Calculated properties

| compound | symmetry | system | functional | remark | result | experimental value |
|---|---|---|---|---|---|---|
| isolated neutral Ni–Sb atom pair | - | lowest electronic state found, spin-unrestricted | scalar-relativistic r2SCAN | - | expectation value of S² at a separation of 1.3 Å 3.76; expectation value of S² at a separation of 1.4 Å 3.76; expectation value of S² at a separation of 1.5 Å 0.76; expectation value of S² at a separation of 1.6 Å 0.76; expectation value of S² at a separation of 1.8 Å 0.76; expectation value of S² at a separation of 2 Å 0.95 | - |
| Mo(110) (bare) versus SiOCH, represented by methylated amorphous SiO2 with 2.8 Si–CH3 and 1.4 OH per nm² | - | initial uptake of bis(ethylcyclopentadienyl)ruthenium after the inhibitor butanal (100 Pa; a full layer wherever it stays), precursor at 10 Pa | transition-state theory on r2SCAN+rVV10 (no better than guessing on published processes) | this method missed its lab check on sticking probabilities; first steps on ideal surfaces, not a film's selectivity; one patch of a glass that a learned potential made; the limits are for a further step that takes 1 s or no time; the slab may have a lower form; this approach missed its lab check on selectivity; uptake on Mo(110) may be too high; uptake on SiOCH may be too high | lower limit of log10 of the uptake-rate ratio Mo(110)/SiOCH at 150 °C -11.1; upper bound for the uptake rate on Mo(110) relative to that on SiOCH, as log10, at 150 °C -7.2 | - |
| NF3 precursor or gas species adsorbed on hydroxylated anatase TiO2(001), terminal OH site density 4.7/nm² | - | coverage 0.78 per nm², reacted: split into NO (with O from the surface, unbound) and 3 × F (on Ti), 3 F-N bonds opened | HSE06-D3//r2SCAN+rVV10 | not checked against measurements; the real surface's reconstruction is left out; other products may be lower | ΔE_ads, reactive, from the gas phase (exothermic < 0) -4.13 eV | - |
| amorphous InGaZnO4 (a-InGaZnO4) | - | Zn atom (bonded to 5 O at 1.99 to 2.21 Å), defect-free, quenched sample 5 | LAK on r2SCAN geometries | such values missed their lab check; a learned potential made the glass | nuclear quadrupole coupling constant C_Q of ⁶⁷Zn 19.8 MHz | - |
| 3C-carborundum | F-43m | Co atom occupying a C lattice site (Co_{C}), charge +1, Co relaxed off the site, like an interstitial beside a vacancy | HSE06 (partly with r2SCAN force constants) + T-matrix | not checked against measurements; the defect's scattering is probably a little low; a weak resonance can come from the cell's size; from a small supercell, whose images affect the defect strongly; rough, as a distortion around the defect is nearly unstable | resonant frequency of phonon–defect scattering 2.8 THz | - |
| YNiGa4 | Cmcm | r2SCAN structure, axes a < c < b | HSE06 + Boltzmann transport with a constant mean free path | the same calculation in r2SCAN missed its lab check | Hall carrier concentration nH at 295 K (from the magnitude of the mean RH) 2.45 ×10²² cm⁻³; Hall mobility per nanometre of carrier mean free path (T = 295 K) 1.57 cm²/Vs | - |
| reaction CHFI(g) + e⁻ → CHF(g) + I⁻(g) | - | - | r2SCAN-D4//ωB97X-D3(BJ) | not checked against measurements | thermochemical threshold at 0 K -0.58 eV | - |
| carbon (C) | Fd-3m | substitutional Sb dopant (Sb_{C}), charge +1, no free-carrier scattering, 1e20 defects/cm³ | r2SCAN + T-matrix and Boltzmann transport | this method missed its lab check on dopants that give free carriers | average phonon-defect scattering rate at 4 THz due to the mass difference only 6.7 ns⁻¹; average phonon-defect scattering rate at 6 THz due to the mass difference only 130 ns⁻¹; average phonon-defect scattering rate at 8 THz due to the mass difference only 890 ns⁻¹; average phonon-defect scattering rate at 12 THz due to the mass difference only 100 ns⁻¹; average phonon-defect scattering rate at 16 THz due to the mass difference only 60 ns⁻¹; average phonon-defect scattering rate at 24 THz due to the mass difference only 76 ns⁻¹ | - |
| surface reaction W(OH)F4* + H* ⟶ WF4* + H2O* on the W(110) slab | - | - | rev-vdW-DF2 | this method missed its lab check; the saddle is only one stage's, and another may be higher; DFT didn't follow the whole path | activation barrier from reactants adsorbed at infinite separation 1.81 eV | - |
| gas-phase dissociative ionization e⁻ + Ta(SiMe3)F4 → TaF4 + SiMe3⁺ + 2 e⁻ | - | - | r2SCAN-D4//ωB97X-D3(BJ) | not checked against measurements | thermochemical threshold at 0 K 8.71 eV | - |
| substitutional germanium on an tantalum site in a-TaN | - | mean over sites | r²SCAN | not checked against measurements; a learned potential made the glass; some hops don't start from their lowest state; some hops end in hardly any well; the glass settled further at some sites; some hops differ from the host atom's; sites were chosen for an easy hop of the host's atom | vacancy-hop activation energy relative to Ta self-diffusion (migration barrier difference minus binding energy) -1.16 eV | - |
| isolated neutral Ca–I atom pair | - | lowest electronic state found, head-on collision, by centre-of-mass energy | scalar-relativistic PBE0 | not checked against measurements | minimum interatomic separation R_min in a collision at 1 eV 2.088 Å; minimum interatomic separation R_min in a collision at 3 eV 1.992 Å; minimum interatomic separation R_min in a collision at 10 eV 1.786 Å; minimum interatomic separation R_min in a collision at 30 eV 1.507 Å; minimum interatomic separation R_min in a collision at 100 eV 1.168 Å; minimum interatomic separation R_min in a collision at 300 eV 0.872 Å | - |
| dissociative ionization of gaseous TaF(OH) into Ta(OH) + F⁺ + 2 e⁻ by electron impact | - | - | ωB97M-V//ωB97X-D3(BJ) | not checked against measurements; a ground state's spin is unsure | thermochemical threshold at 0 K 23.96 eV | - |
| Si0.5Ge0.5(100)-(2×1), with one H on each dimer atom | - | etch step (*Ge)2(*GeH)Si(OH) + H2O(g) + H2O(g) → (*Ge)(*GeH)Si(OH)2 + *GeH + H2O(g) (H2O breaking the Si-Ge back bond, with a second H2O as the proton's relay), at the Si that starts bonded to O at 1.66, Ge at 2.39, Ge at 2.39 and Ge at 2.46 Å, whose 2.39 Å bond breaks, 1.22 nm² cell | transition-state theory on rev-vdW-DF2//r2SCAN+rVV10 | r2SCAN+rVV10 missed its lab check on barriers; one random arrangement of the alloy | common logarithm of the rate coefficient in s⁻¹ for crossing the barrier from the adsorbed state at 25 °C -9.0; common logarithm of the rate coefficient in s⁻¹ for crossing the barrier from the adsorbed state at 250 °C -0.5; common logarithm of the rate coefficient in s⁻¹ for crossing the barrier from the adsorbed state at 600 °C 4.1 | - |
| interstitial F at the coincidence interface of NiAl(110) with bcc Ta(110) | - | most stable interstitial site, one solute atom per 0.70 nm², matched at 2:3 surface cells, rotated by 0°, Ta strained by 0.1% and 0.1% | r²SCAN | not checked against measurements; an idealized interface, with no sites tried inside the Ta | energy of the segregated solute minus that of the solute at an interstitial site in bulk NiAl -2.55 eV | - |
| free-standing h-BN monolayer with one B vacancy, the 3 atoms bordering it swapped for O, plus one Zr adatom | - | - | RPBE on r2SCAN+rVV10 geometries | not checked against measurements; the highest hop lies on one face, not in the crossing; assumes that the spin changes freely | Eb for penetration through the sheet, from the most stable site 1.71 eV | - |
| aluminium (Al) | Fm-3m | freestanding 1.15 nm (111) film, 5 atomic layers, with 7.3 Cl atoms/nm² adsorbed in an ordered layer on the top face | RPBE on rescaled r2SCAN geometries | - | electronic density of states D(EF) per atom of the conducting material 0.406 states/(eV atom) | - |
| clean, distorted cubic TaN(100) surface | - | surface Ta atom (bonded to 5 N, and to O of the adsorbate; 0.1 Å below the adsorbate-free surface's top heavy atom) beside reacted N2O (split into N2 (on Ta) and O (on Ta)), coverage 0.65 per nm² | r2SCAN on r2SCAN+rVV10 geometries | the thin slab distorts; the surface is metastable, as it has a lower form; other products may be lower | Bader effective charge of tantalum in the ground state 2.45 e; atoms-in-molecules (AIM) charge on Ta with the core vacancy present and its charge counted 2.07 e | - |
| imidazole adsorbed on bare RuO2(110) | - | coverage 0.85 per nm², intact | r2SCAN+rVV10 | the slab's magnetism is unchecked; the slab's magnetism is probably much exaggerated | net QTAIM charge of the adsorbate 0.20 e; work function shift upon adsorption -1.60 eV; adsorbate spin magnetic moment from Hirshfeld partitioning (absolute value) 0.01 μ_B | - |
| H interstitial in amorphous Ga-Zn-O (Ga:Zn = 5:1) | - | 174-atom sample no. 5 | HISS + transition-state theory with r2SCAN prefactors | a learned potential made the glass; the activation energy is too high, to judge by measurements | log10 of the effective defect diffusivity in cm²/s at 100 °C, Fermi level at the conduction band minimum, including trapping at charge -1 -27.3; log10 of the effective defect diffusivity in cm²/s at 200 °C, Fermi level at the conduction band minimum, including trapping at charge -1 -21.9; log10 of the effective defect diffusivity in cm²/s at 300 °C, Fermi level at the conduction band minimum, including trapping at charge -1 -18.3; log10 of the effective defect diffusivity in cm²/s at 400 °C, Fermi level at the conduction band minimum, including trapping at charge -1 -15.8 | - |
| P at the Σ9 (114)[1-10] symmetric tilt grain boundary in fcc Ir | - | one solute atom per 1.25 nm² | RPBE | only its sign in r2SCAN was checked against measurements; the parted cell's thin grains changed as it relaxed | Rice-Wang ΔW_sep per solute, most favorable free-surface site on either side of the fracture (< 0 embrittling) -1.59 eV | - |
| beta-trisilicon tetranitride | - | Re atom occupying a Si lattice site (Re_{Si}), net spin 0 μB at charge -1 and 1 μB at charge -2, in a metastable form at charge -2 | HSE06 | one charge is never the lowest (negative U); such values missed their lab check | energy released on relaxing charge state -1 from the equilibrium geometry of charge state -2 to its own 0.96 eV; Huang–Rhys factor in charge state -1, starting from the geometry of charge state -2 32; ħΩ (charge -1, -1/-2 configuration coordinate) 25 meV; energy released on relaxing charge state -2 from the equilibrium geometry of charge state -1 to its own 0.76 eV; Huang–Rhys factor in charge state -2, starting from the geometry of charge state -1 27; ħΩ (charge -2, -1/-2 configuration coordinate) 22 meV | - |
| AlB2-type scandium diboride | - | - | rev-vdW-DF2 | - | V/N 9.9 Å³/atom | volume 10.08 Å³/atom (diffraction) |
| H-covered Si(110) | - | band of the Si-H stretch of SiH bonded to three Si (2 modes per cell) at the reacting site before the step H* + H* → H2(g) (at two bonded surface atoms (Si-H and Si-H)), 1.3 nm² cell | GGA-PBEsol | not checked against measurements; rough, from few k-points | total in-plane IR intensity per cell (both components added) 130 km/mol | - |
| vacuum-separated Hf0.5Zr0.5O2 (010) slab containing 6 cation layers and constructed from the monoclinic structure (space group P21/c) | - | Hf and Zr in alternate planes, with 1 × (3 O replaced by 2 N) on each face per 27 Å² cell | r2SCAN on r2SCAN+rVV10 geometries | not checked against measurements | E_surf (mean of both faces, relative to the crystal and free NH3 and H2O at 0 K) 5.11 J m-2; formation energy relative to bulk monoclinic P21/c and gas-phase NH3 and H2O at 0 K 1411.1 meV per cation; reaction energy per 3 O replaced by 2 N in the bare film, consuming NH3 and releasing H2O (negative if favorable) 6.038 eV; absolute vacuum-level difference between the two surfaces 2.10 eV | - |
| bare Cu(111) | - | reaction C11H19O2* + H2 → Hthd + H* at a full inhibitor layer of 2,2,6,6-tetramethyl-3,5-heptanedione (enol) (bound by Hthd → C11H19O2* + ½ H2; 1.3 per nm²), 1.48 nm² cell, gas at 10 Pa | transition-state theory on r2SCAN+rVV10 | this method missed its lab check on layers' densities and losses | Arrhenius parameter Ea for the rate constant from the adsorbed state at 250 °C 0.40 eV; log10(ν / s⁻¹) of the reaction out of the adsorbed state at 250 °C 11.2; log10 k_fwd (k_fwd in s⁻¹, adsorbed reactant) at 250 °C 7.4; log10 of the backward rate constant (s⁻¹) at 250 °C 4.1; Ea for desorption of the gaseous product (Arrhenius, 250 °C) 1.03 eV; lg(A/s⁻¹), desorption of the gaseous product, T = 250 °C 17.1 | - |
| monoclinic hafnium dioxide | P21/c | Re atom occupying a Hf lattice site (Re_{Hf}), net spin 1 μB at charge +2 and 2 μB at charge +1 | HSE06 | such barriers missed their lab check, and real ones can be far lower | classical electron trapping barrier from configuration-coordinate potential energy curves, defect charge +2 before capture 1.96 eV; Marcus barrier height for electron trapping at the defect with charge +2 2.14 eV | - |
| Mo(110) (clean surface) | - | MoO2Cl2 adsorbed on a full inhibitor layer of trichloro(propyl)silane (bound by Si(nPr)Cl3 → SiC3H7* + 3 Cl*; 2.0 per nm²), 1.54 nm² cell | rev-vdW-DF2//r2SCAN+rVV10 | not checked against measurements; it binds more strongly between the inhibitors | molecular E_ads, negative for exothermic adsorption -0.52 eV | - |
| corundum-type gallia | - | Y atom occupying a Ga lattice site (Y_{Ga}), in the growth that favours it most, with chemical potentials relative to the elements of -5.18 eV for Y and -0.17 eV for Ga | r2SCAN with HSE06 band edges + a polaron self-interaction correction | not checked against measurements | ΔEf(q = +1) with the Fermi energy at the VBM 1.07 eV | - |
| interstitial boron at the (101) twin boundary in C54 TiSi2 | - | one solute atom per 0.80 nm², with a the shortest axis and c the longest | GGA-PBEsol | not checked against measurements | Rice-Wang ΔW_sep per solute, most favorable free-surface site on either side of the fracture (< 0 embrittling) -1.27 eV | - |
| dissociative ionization of gaseous OsO4 into OsO3 + O⁺ + 2 e⁻ by electron impact | - | - | r2SCAN-D4//ωB97X-D3(BJ) | not checked against measurements | thermochemical threshold at 0 K 18.78 eV | - |
| gaseous InMe(NH2)2 | - | name: diamido(methyl)indium | binary-encounter-Bethe (BEB) theory on Hartree-Fock orbitals with an ωB97M-V threshold | not checked against measurements | Maxwell-averaged electron ionisation rate coefficient ⟨σv⟩ at Te = 2 eV 4e-16 m³/s; Maxwell-averaged electron ionisation rate coefficient ⟨σv⟩ at Te = 3 eV 2.9e-15 m³/s; Maxwell-averaged electron ionisation rate coefficient ⟨σv⟩ at Te = 5 eV 1.7e-14 m³/s; Maxwell-averaged electron ionisation rate coefficient ⟨σv⟩ at Te = 10 eV 8.5e-14 m³/s | - |